Calculated properties

Within DFT (PBEsol), Au5Sn [R32] is found to have an average volume per atom of 17.9 A^3/atom. Experiment gives Au5Sn (R32) a volume of 17.88 Å³/atom (diffraction). Within SCAN, MnPtAgGe [F-43m] is found to have a magnetization M of 1.09 μ_B/atom. A sheet of SbVSe4 (on the lattice of SbNbSe4) was studied in DFT (PBE), where its work function φ equals 5.60 eV. Within DFT (PBEsol), W4GaS8 [F-43m] (-0.75% biaxial strain in the (001) plane) (remark: doubtful: the average over energy may be far from the value at the Fermi level itself, and can even change the other way) is found to have an electronic density of states near the Fermi level (within about 0.4 eV) of 0.372 states/eV per atom. TiTaN2 [R-3m] was studied in DFT (r2SCAN), where its average volume per atom equals 10.1 A^3/atom. LaScAl2O6 [Imm2] was studied in hybrid DFT (HSE06), where its computed minimum vertical band gap equals 5.501 eV. Within PBE+D3(BJ), a sheet of Bi2Te3 (+2% biaxial strain in its plane) (remark: without LO-TO splitting) is found to have a highest Γ-point phonon frequency of 145 cm^-1. Within PBE+D3(BJ), AlB5N6 [Amm2] is found to have an electron effective mass m* of 0.65 m0. LaScO3 [P3m1] (at 3 GPa) was studied in GW (G0W0@PBE) (remark: doubtful: the step to a band edge, which was taken from another method's bands, may not hold here), where its computed bandgap equals 5.45 eV. Experimentally, LaScO3 (Pnma) at ambient pressure has a band gap of 6.0 eV (onset of optical conductivity). Within DFT (PBE), BaPbTi2O6 [P4mm] is found to have a softest optical mode frequency at q = 0 (negative if unstable) of 83.86 cm^-1, an ε∞ (isotropic average) of 5.625, a polarization-averaged long-wavelength refractive index of 2.372 and a birefringence Δn (ne − no) of -0.145. Within DFT (r2SCAN), BaSc2ZrO6 [P4/mmm] (at the lattice parameters of BaAl2ZrO6) is found to have an average distance from each atom to its closest neighbor of 2.010 Å and an average nearest-neighbor distance at the 6-coordinate Sc site of 1.894 Å. thallium indium disulfide [R-3m] was studied in PBE0@PBE, where its computed bandgap equals 1.89 eV. When TlInS2 (monoclinic layered, C2/c) is measured, the band gap is 2.23 eV (300 K, optical measurements).